| compound | space group | case | theory | remark | calculated minimum direct band gap [eV] | measured |
|---|---|---|---|---|---|---|
| Si3O4 | P21/c | - | rVV10 | - | 0.966 | - |
| C4N6 | Cmce, No. 64 | at a pressure of 4 GPa | HSE06+D3(BJ) | - | 2.766 | - |
| BeZnSeTe | R3m, No. 160 | - | HSE06 | - | 2.436 | - |
| NaLiTeO4 | I-4, No. 82 | uniaxial strain ∥ [110]: +2.4%, transverse dimensions constant | evGW0@r2SCAN | - | 7.041 | - |
| BeZnSe2 (beryllium zinc selenide) | P-4m2, No. 115 | -2% [001] uniaxial strain | PBEsol | - | 2.427 | - |
| lanthanum fluoroselenide (LaSeF) | R-3m, No. 166 | - | CAM-B3LYP | - | 6.338 | LaSeF (P4/nmm): band gap = 2.2 eV |
| CuAuCdGeS3Te | P1 | at 2 GPa | optB88-vdW | doubtful: the gap is so narrow that the bands may be crossed or inverted | 0.111 | - |
| Cd3ZnS4 | R3m | - | DD-RSH-CAM | - | 2.904 | - |